Benchmark for Ce3Cu3Sb4 (I-43d)

Lattice thermal conductivity at 300 K: calculated: DFT (r2SCAN) 2.6 W/(m K) | experiment: 1.6 W/(m K) (thermal conductivity, 300 K, less the electrons' part)